{"formula": "KH2PO3S", "sg": "Cm", "xc": "r²SCAN0", "mean atomic volume [Å^3/atom]": 14.2, "observed": "volume 14.40 Å³/atom (293 K, diffraction)"}
{"formula": "TiFe3Co8Al4", "sg": "Pm-3m", "xc": "r²SCAN", "mean atomic volume [Å^3/atom]": 11.6}
{"formula": "LiAg2IrF6", "sg": "R-3", "xc": "r²SCAN", "mean atomic volume [Å^3/atom]": 12.2}
{"formula": "Ba2InHO3", "sg": "Immm", "xc": "r²SCAN", "mean atomic volume [Å^3/atom]": 16.4}
{"formula": "Na3TaSe4", "sg": "Pmn21", "xc": "r²SCAN+rVV10", "mean atomic volume [Å^3/atom]": 29.5}
{"formula": "ordered Ba0.5Ca0.5CO3", "sg": "C2", "xc": "r²SCAN", "mean atomic volume [Å^3/atom]": 14.2, "observed": "Ba0.5Ca0.5CO3 (P21): volume 13.45 Å³/atom (diffraction)"}
{"formula": "CsFeNiAs2", "sg": "Pmma", "xc": "r²SCAN", "mean atomic volume [Å^3/atom]": 23.6}
{"formula": "MnI2·2H2O", "sg": "Imm2", "xc": "r²SCAN+rVV10", "mean atomic volume [Å^3/atom]": 17.4}
{"formula": "AuF3", "sg": "C2/c", "xc": "r²SCAN+rVV10", "mean atomic volume [Å^3/atom]": 14.5}
{"formula": "K2CoFeTe3", "sg": "Cm", "xc": "r²SCAN", "mean atomic volume [Å^3/atom]": 30.8}
{"formula": "CrCl", "sg": "C2/m", "xc": "r²SCAN+rVV10", "mean atomic volume [Å^3/atom]": 19.5}
{"formula": "Li4Re5N10", "sg": "Cm", "xc": "r²SCAN", "mean atomic volume [Å^3/atom]": 9.8}
{"formula": "LaYAsTe", "sg": "P21/m", "xc": "GGA-PBE", "mean atomic volume [Å^3/atom]": 29.3}
{"formula": "Ni2In-type MnNiGe", "xc": "r²SCAN", "mean atomic volume [Å^3/atom]": 13.0}
{"formula": "SrMn2OF4", "sg": "I41/a", "xc": "r²SCAN+U", "mean atomic volume [Å^3/atom]": 13.9}
{"formula": "Ba2FeWO6 double perovskite", "sg": "Fm-3m", "xc": "r²SCAN", "mean atomic volume [Å^3/atom]": 13.3, "observed": "volume 13.46 Å³/atom (diffraction)"}
{"formula": "ZnMoO4", "sg": "I-4", "xc": "r²SCAN", "mean atomic volume [Å^3/atom]": 24.9, "observed": "ZnMoO4 (P-1): volume 14.27 Å³/atom (diffraction)"}
{"formula": "Y2Ir3PtGa4", "sg": "P-4m2", "xc": "GGA-PBE", "mean atomic volume [Å^3/atom]": 18.4}
{"formula": "Li3Fe2O5", "sg": "C2/m", "xc": "r²SCAN+U", "mean atomic volume [Å^3/atom]": 8.7}
{"formula": "KCuThS3", "sg": "Cmcm", "xc": "r²SCAN+rVV10", "mean atomic volume [Å^3/atom]": 24.4}
{"formula": "YFe4Co", "sg": "P-6m2", "xc": "r²SCAN", "mean atomic volume [Å^3/atom]": 14.7}
{"formula": "Ca2Ni", "sg": "P-3m1", "xc": "r²SCAN", "mean atomic volume [Å^3/atom]": 30.8}
{"formula": "Y2ZnGe", "sg": "P21/m", "xc": "BEEF-vdW", "mean atomic volume [Å^3/atom]": 23.7}
{"formula": "CsLuS2", "sg": "R-3m", "xc": "r²SCAN+rVV10", "mean atomic volume [Å^3/atom]": 27.3}
{"formula": "AlPO4", "sg": "C2", "xc": "r²SCAN", "mean atomic volume [Å^3/atom]": 17.2, "observed": "AlPO4 (P3121): volume 12.89 Å³/atom (diffraction)"}
{"formula": "AgNO3", "sg": "R3c", "xc": "r²SCAN", "mean atomic volume [Å^3/atom]": 12.6, "observed": "AgNO3 (Pbca): volume 12.97 Å³/atom (diffraction)"}
{"formula": "CdTiTeO6", "sg": "P6322", "xc": "r²SCAN", "mean atomic volume [Å^3/atom]": 12.6}
{"formula": "orthorhombic CeFeO3", "xc": "r²SCAN", "mean atomic volume [Å^3/atom]": 11.9}
{"formula": "Ta4WC3", "sg": "Cmcm", "case": "no spin", "xc": "r²SCAN", "mean atomic volume [Å^3/atom]": 12.8}
{"formula": "HgNO3", "sg": "P-1", "xc": "r²SCAN+rVV10", "mean atomic volume [Å^3/atom]": 15.3, "observed": "HgNO3 (P21): volume 15.12 Å³/atom (diffraction)"}
{"formula": "Li8Sb2O9", "sg": "P-1", "xc": "r²SCAN", "mean atomic volume [Å^3/atom]": 10.0}
{"formula": "ScCuGe", "sg": "R3m", "xc": "r²SCAN", "mean atomic volume [Å^3/atom]": 16.7}